SevenNet-0 (machine-learned potential) run on CaIr2Al3 (P4/mmm) (remark: doubtful: it relaxed to a cell whose proportions differ from the given one's by over 8%) finished: formation energy = -0.69 eV per atom
PET-OMat-S (machine-learned potential) run on Ta2Nb2GeSi (P4mm) finished: formation energy = -0.33 eV per atom
LAK run on ScTa2Zn6 (P6/mmm) (remark: doubtful: it includes the strain energy of another functional's geometry) finished: formation energy = -0.07 eV per atom
optB86b-vdW run on MgPb3Sn2Te6 (C2/m) (remark: doubtful: it includes the strain energy of another functional's geometry) finished: formation energy = -0.44 eV per atom
PBEsol run on C2Ge7Si3 (P3m1) finished: formation energy = 0.42 eV per atom
r2SCAN run on ordered Ta0.5Nb0.5Cr2 (F-43m) finished: formation energy = 0.10 eV per atom
HSE06 run on Pb4AsSbBr2 (P2/m) finished: formation energy = -0.43 eV per atom
PBEsol run on Rb2CsKAg4Se4 (C2/m) finished: formation energy = -0.66 eV per atom
PET-OMat-S (machine-learned potential) run on anosovite-type tritantalum pentanitride finished: formation energy = -1.11 eV per atom [observed: formation enthalpy = -849.8 kJ/mol (powder, high-temperature oxide melt drop solution calorimetry)]
r2SCAN run on Li3Au (Fm-3m) finished: formation energy = -0.39 eV per atom
LDA run on CaCdVO4 (Cm) (remark: doubtful: it includes the strain energy of another functional's geometry) finished: formation energy = -2.23 eV per atom
PET-OMat-S (machine-learned potential) run on ordered Cs1.5Rb0.5S (P-4m2) finished: formation energy = -1.02 eV per atom
rSCAN run on B4PBiSb2 (R3m) finished: formation energy = 0.39 eV per atom
vdW-DF-C09 run on Ta4Co3 (P6/mmm) finished: formation energy = -0.23 eV per atom
rVV10 run on In2ZrH6 (P-3m1) (remark: doubtful: it relaxed to a cell whose proportions differ from the given one's by over 8%) finished: formation energy = 0.22 eV per atom
MACE-MPA-0 (machine-learned potential) run on Mg2Sc2N2SO (I4/mmm) finished: formation energy = -1.76 eV per atom
HSE06 run on In2Ga3N3Sb2 (R3m) finished: formation energy = -0.02 eV per atom
PBEsol run on YHf2TaO8 (I-4m2) finished: formation energy = -3.06 eV per atom
vdW-DF2 run on In4Al2N3Sb3 (P3m1) finished: formation energy = 0.11 eV per atom
MS-B86bl run on AuInTe4 (C2/m) finished: formation energy = -0.13 eV per atom
PET-OMat-S (machine-learned potential) run on Ni3Co4Ge2 (P-3m1) finished: formation energy = -0.08 eV per atom
r2SCAN+D3(BJ)-ATM run on Cu2CdSiS4 (Pmn21) finished: formation energy = -0.70 eV per atom
r2SCAN run on Sr3GaPO3 (P63/mmc) finished: formation energy = -2.11 eV per atom
HSE06 run on TiTa2C3 (Immm) finished: formation energy = -0.90 eV per atom